Simulation summary

1. NbCoAl<sub>2</sub> in I-4m2: GGA-PBEsol ΔE<sub>f</sub> -0.2 eV/atom
2. Ag<sub>3</sub>In in P-6m2: GGA-PBE lattice parameter a 3.089 Å, lattice parameter c 9.443 Å, density 9.330 g/cm3, mean nearest-neighbor separation 2.932 Å, shortest Ag nearest-neighbor distance 2.905 Å
3. alpha-quartz SiO<sub>2</sub> in P3<sub>2</sub>21: GGA-PBEsol (remark: without LO-TO splitting) top zone-centre optical mode 1140 cm-1; vs experimental value: highest zone-centre phonon 1157 cm⁻¹ (1.5 K, infrared reflectivity fit)
4. BaSb2Fe2O7 in R32: PBE+U ΔE<sub>f</sub> -2.0 eV/atom
5. GeTi<sub>3</sub>O<sub>8</sub> in R3m: GGA-PBEsol electron band mass 1.27 m_e
6. ZrTaSe<sub>4</sub>, isolated sheet, in-plane strain: +3.2%, biaxial: PET-OMat-S (machine-learned potential) strain energy 19.52 meV atom⁻¹, mean in-plane 2D stress (positive = tensile) 2.366 N/m
7. Sb<sub>2</sub>SeTe<sub>2</sub>, isolated sheet, in-plane strain: +2.4%, biaxial: GGA-PBE hole effective mass m<sub>h</sub>* harmonically averaged over directions 0.483 m_e, strain energy 8.576 meV atom⁻¹, mean in-plane 2D stress (positive = tensile) 1.760 N/m
8. PbZrO<sub>3</sub> in Amm2: PET-OMat-S (machine-learned potential) volume 15 Å3/atom; vs experimental value: volume 14.36 Å³/atom (diffraction)
9. FePtNi<sub>2</sub> in P4mm: EAM (force field) softest optical mode frequency at q = 0 (negative if unstable) 104.6 cm-1
10. LiAsCr<sub>4</sub>O<sub>8</sub> in Imm2: r²SCAN computed bandgap energy 1.5 eV
11. MgVPCl in P4/mmm, on the lattice of MgVPBr: GGA-PBE highest spin magnetic moment among all atomic sites 2.522 Bohr magnetons
12. ordered Sc<sub>0.5</sub>In<sub>0.5</sub>N in P-3m1, -1.2% uniaxial deformation along [0001]: GGA-PBE volume 12 Å3/atom
13. TiTaC<sub>2</sub> in C2/m, +0.75% uniaxial deformation along [001]: PET-OMAD-S (machine-learned potential) volume 10 Å3/atom
14. CdZn<sub>2</sub>S<sub>3</sub> in P3m1, (0001) biaxial strain, ε = -1.2%: GGA-PBE volume 22 Å3/atom
15. YSc2InN4 in I-4m2: GGA-PBEsol ΔE<sub>f</sub> -1.4 eV/atom
16. Hf<sub>3</sub>Se<sub>2</sub>S<sub>4</sub> in P-1: PET-OMAD-S+D3(BJ) (machine-learned potential) ΔE<sub>f</sub> -1.6 eV/atom